First-principles data

CoAgCu<sub>4</sub> (space group Pm) | PBEsol | E<sub>form</sub> 0.16 eV/atom
InGaTe2 (space group R3m) | PBE+D3(BJ) | elastic stiffness constant C<sub>44</sub> 12.51 GPa | Poisson's ratio ν<sub>H</sub> in the Hill approximation 0.240
Zr<sub>6</sub>FeTe<sub>2</sub> (space group P-62m), +2.25% shear strain between [0001] and [11-20] | SevenNet-l3i5 (machine-learned potential) | strain energy 1.484 meV per atom | shear component of the stress tensor 0.987 GPa
ordered PbS<sub>0.5</sub>Te<sub>0.5</sub> (space group R-3m) | LDA | bulk modulus B<sub>0</sub> 56 GPa
Hf<sub>4</sub>AuCuAl<sub>6</sub> (space group C2/m), +0.5% biaxial strain in the (001) plane | LDA | density of states within about 0.4 eV of the Fermi energy 0.655 states/eV per atom
MgZn<sub>6</sub>O<sub>7</sub> (space group R3m) | SevenNet-0+D3(BJ) (machine-learned potential) | bulk modulus B<sub>0</sub> 133 GPa
GaB<sub>5</sub>N<sub>4</sub>P<sub>2</sub> (space group Cm), at 1 GPa | PBE+D3(BJ) | longest Ga bond length in the first coordination shell 1.896 Å | ΔV/V<sub>0</sub> -4.383 %
SnMgSe<sub>2</sub> (space group P4mm) | rev-vdW-DF2 | density 4.574 g/cm3 | mean NN distance 2.685 Å | cell parameter a 5.153 Å | c lattice constant 4.114 Å | mean distance between the selenium site and the 4 closest atoms 2.770 Å
Ag4PdAuSn2 (space group Pm), on the lattice of Ag4PdNiSn2 | PBE | density of states within about 0.2 eV of the Fermi energy 0.295 states/eV per atom
Mo4Se3Te5 (space group Pm), +2% biaxial strain in the (001) plane | PBE+D3(BJ) | longest Te bond length in the first coordination shell 2.833 Å | strain along the (001) plane normal -2.363 %
KLaSn2O6 (space group P4/mmm) | PBEsol (remark: doubtful) | hole effective mass (harmonic mean over directions) 1.864 m_0
ordered Cs<sub>0.5</sub>Li<sub>0.5</sub>PbCl<sub>3</sub> (space group P4/mmm), at 4.5 GPa | PET-OMat-S (machine-learned potential) | V/N 31.2 A^3/atom
PtCo<sub>2</sub>Ni (space group P3m1), -0.8% uniaxial strain along [1-100] | PBEsol | cell parameter a 2.583 Å | c lattice constant 8.150 Å | density 13.04 g/cm3 | mean NN distance 2.451 Å | shortest Ni nearest-neighbour distance 2.430 Å | longest Ni bond length in the first coordination shell 2.659 Å
MgCdSe2 (space group P3m1), on the lattice of MgCdS2 | HSE06@PBE | theoretical E<sub>g</sub>^dir 2.784 eV
CrP (space group P6<sub>3</sub>/mmc) | WC | density of states within about 0.2 eV of the Fermi energy 0.627 states/eV per atom | mean Fermi velocity ⟨v<sub>F</sub>⟩ 3.495 10⁵ m/s
CdZn3O4 (space group Pm), +2% uniaxial strain along [010], other dimensions held | PBE+D3 | theoretical energy gap 0.34 eV; vs experiment: CdZn3O4 (alloy, P63mc): band gap 2.46 eV (film, near-band-edge luminescence)
Ba<sub>2</sub>TiSnO<sub>6</sub> (space group P4/mmm), +1.5% uniaxial strain along [100] | LDA (remark: doubtful) | hole effective mass (harmonic mean over directions) 1.125 m_0
Ta<sub>3</sub>Cu (space group Pm-3m) | r²SCAN | density 15.15 g/cm3 | mean NN distance 2.864 Å | cell parameter a 4.050 Å | mean distance between the tantalum site and the 12 closest atoms 2.864 Å
CaSnO<sub>2</sub> (space group P4mm) | SCAN | hole effective mass (harmonic mean over directions) 1.086 m_0
anhydrite (CaSO4) (space group Cmcm) | r²SCAN | E<sub>form</sub> -2.40 eV/atom; vs experiment: formation enthalpy -1434.5 kJ/mol, or -2.4779 eV/atom (anhydrite, 298 K)
Fe2Rh3In (space group P-3m1), +1% biaxial strain in the (11-20) plane, other dimensions held | PBEsol | magnetization M 1.40 μB per atom
CrSe<sub>2</sub> (space group Fd-3m) | LDA (VWN) | density of states within about 0.4 eV of the Fermi energy 0.675 states/eV per atom | DOS spin polarization near E<sub>F</sub> 68.28 % | maximum local spin moment 2.300 μ_B
Hf2Ge (space group I4/mcm) | PBE | density of states within about 0.2 eV of the Fermi energy 0.380 states/eV per atom
α′-CoFe, +1% uniaxial strain along [111] | WC | density of states within about 0.2 eV of the Fermi energy 0.757 states/eV per atom | mean Fermi velocity ⟨v<sub>F</sub>⟩ 3.748 10⁵ m/s | DOS spin polarization near E<sub>F</sub> -58.57 % | maximum local spin moment 2.732 μ_B; vs experiment: unstrained CoFe (Pm-3m): ordered moment 2.9 μB (for Fe, ordered alloy, neutron diffraction and magnetometer)